LiMoO(PO4) (P-1) was studied in r²SCAN+U, where its volume per atom equals 11.5 A^3/atom.
As measured, MgS (Fm-3m) has a volume of 17.61 Å³/atom (diffraction). Within DFT (r2SCAN), MgS (F-43m) is found to have a volume per atom of 22.8 A^3/atom.
Within DFT (r2SCAN), Mo3NiB3 (Cmcm) is found to have a volume per atom of 10.2 A^3/atom.
Al2Fe3Th (#65) was studied in DFT (r2SCAN), where its volume per atom equals 16.6 A^3/atom.
Ca2SbF (#59) was studied in DFT (r2SCAN), where its volume per atom equals 25.4 A^3/atom.
As2TeSe2 (#14) was studied in DFT (r2SCAN), where its volume per atom equals 29.6 A^3/atom.
Within DFT (r2SCAN), Cu4BaS4 (#87) is found to have a volume per atom of 18.8 A^3/atom.
Within DFT (r2SCAN), Fe7Ca2O11 (#12) is found to have a volume per atom of 10.5 A^3/atom.
Ba2Ag2HfSe5 (C2/m) was studied in r²SCAN+rVV10, where its volume per atom equals 26.4 A^3/atom.
LaPS (#62) was studied in hybrid DFT (HSE06), where its volume per atom equals 23.0 A^3/atom.
LiNbO3-type ULiO3 was studied in DFT (r2SCAN), where its volume per atom equals 12.8 A^3/atom.
ScSbS4 (#82) was studied in r²SCAN+rVV10, where its volume per atom equals 27.8 A^3/atom.
Ho3ScO6 (R-3) was studied in DFT (r2SCAN), where its volume per atom equals 13.8 A^3/atom.
Experimentally, Cr2CdS4 (Fd-3m) has a volume of 19.05 Å³/atom (diffraction). Within DFT (r2SCAN), spinel Cr2CdS4 is found to have a volume per atom of 19.4 A^3/atom.
In2TeS2 (#109) was studied in r²SCAN+rVV10, where its volume per atom equals 31.0 A^3/atom.
As measured, Zr2K2O5 (Pnna) has a volume of 15.36 Å³/atom (diffraction). Within r²SCAN+U, Zr2K2O5 (#52) is found to have a volume per atom of 15.3 A^3/atom.
Li4FeSbO6 (C2) was studied in r²SCAN+U, where its volume per atom equals 9.3 A^3/atom.
Sn6Mn6Ca (#191) was studied in DFT (r2SCAN), where its volume per atom equals 19.7 A^3/atom.
PbIn2Y (#123) was studied in revTPSS, where its volume per atom equals 25.2 A^3/atom.
Within DFT (r2SCAN), GaMn12Sc2Ge11 (#187) is found to have a volume per atom of 14.2 A^3/atom.
In the lab, WCaBa2O6 (I4/m) shows a volume of 14.76 Å³/atom (diffraction). Within DFT (r2SCAN), WCaBa2O6 (#87) is found to have a volume per atom of 14.8 A^3/atom.
Within DFT (r2SCAN), Zn2Ti4O (#227) is found to have a volume per atom of 13.7 A^3/atom.
Ga2ZnSiP4 (#121) was studied in DFT (r2SCAN), where its volume per atom equals 19.6 A^3/atom.
SnSb4Te (P2/m) was studied in r²SCAN+rVV10, where its volume per atom equals 29.4 A^3/atom.